Simulation summary

## NbTaSrBa3Se9 [P3m1]
DFT-PBEsol results
E_form: -1.3 eV atom⁻¹

## otavite (cadmium carbonate)
CHGNet 0.3.0 (machine-learned potential) results
cell volume per atom: 12 Å³/atom
observed: volume 11.39 Å³/atom (diffraction)

## Pt6GeSi2 [P31m], +0.75% biaxial strain in the (0001) plane
PET-MAD-S 1.6 (machine-learned potential) results
cell volume per atom: 15 Å³/atom

## MoWSe4 [P-6m2], -3.6% biaxial strain in the (0001) plane, other dimensions held
GFN1-xTB (tight binding) results
remark: doubtful: it relaxed to a cell whose proportions differ from the given one's by over 8%
strain energy: 29.95 meV per atom
half-trace of the in-plane stress tensor (compression negative): -7.402 GPa

## CuAgCo [P3m1]
DFT-PBEsol results
remark: not the ground state
unit-cell parameter a: 2.639 angstrom
unit-cell edge length c: 6.454 angstrom
crystal density: 9.824 g/cm3
average nearest-neighbor distance ⟨dNN⟩: 2.531 angstrom

## TaBaSbO6 [F-43m], on the lattice of SrTaSbO6
DFT-PBEsol results
remark: without LO-TO splitting
ω_max(Γ): 925 cm^-1

## Mg3SeTe2 [P3m1], +1% biaxial strain in the (0001) plane
CHGNet 0.3.0+D3(BJ) (machine-learned potential) results
cell volume per atom: 30 Å³/atom

## V4NbSi3 [I4/mcm], +2.4% biaxial strain in the (001) plane
DFT-r2SCAN results
cell volume per atom: 14 Å³/atom

## nickel tungstate [P2/c], -2.4% uniaxial strain along [001]
mBJ results
max. atomic spin moment ms: 1.796 μB
observed: unstrained NiWO4 (P2/c): ordered moment 2.25 μB (single crystal, for Ni, single-crystal neutron diffraction)

## Pt3FeCo4 [I4/mmm], +2% biaxial strain in the (001) plane
EAM (force field) results
strain energy: 2.338 meV per atom
half-trace of the in-plane stress tensor (compression negative): 1.336 GPa

## W2Al [Fmmm]
DFT-r2SCAN results
lowest zone-center optical phonon frequency (negative if imaginary): -57.40 cm^-1

## MoHfN2 [P-6m2]
AM05 results
remark: doubtful
mean magnitude of the group velocity on the Fermi surface: 2.772 10⁵ m/s

## cubic lithium bismuthide, +2.4% biaxial strain in the (001) plane, other dimensions held
CHGNet 0.3.0 (machine-learned potential) results
lowest zone-center optical phonon frequency (negative if imaginary): 87.92 cm^-1

## cubic perovskite strontium cobaltite, spins alternating (111) planes
AM05 results
remark: doubtful
density of states N(E) averaged over approximately EF ± 0.4 eV: 0.979 states/eV per atom

## NbTaC2 [P4/mmm]
DFT-PBE results
K0: 313 GPa

## CsCl-type AuLi [Pm-3m]
PET-OMat-S (machine-learned potential) results
cell volume per atom: 15 Å³/atom

## lead chloride, 2D sheet
DFT-PBE results
valence band maximum below the vacuum level: 7.4 eV

## NiRh4Fe5 [P4/m]
DFT-PBE results
cell volume per atom: 13 Å³/atom

## SnCSe4 [C2], at 7.5 GPa
DFT-PBE results
density of states N(E) averaged over approximately EF ± 0.4 eV: 0.394 states/eV per atom

## gadolinium aluminate [P3m1]
SevenNet-0 (machine-learned potential) results
remark: without LO-TO splitting
ω_max(Γ): 758 cm^-1

## HZO, 2D sheet
DFT-r2SCAN results
CBM depth below vacuum: 3.2 eV

## HgCdSe2 [P3m1], +1.5% uniaxial strain along [1-100]
DFT-PBE results
mean lateral strain ε_lat: -0.529 %

## Fe2CO [R-3m], spins alternating (11-20) planes
DFT (LDA) results
net spin moment: 0.0 μ_B/atom

## W3TaSi8 [Cmmm]
DFT-PBE results
remark: doubtful: it includes the strain energy of another functional's geometry
E_form: -0.3 eV atom⁻¹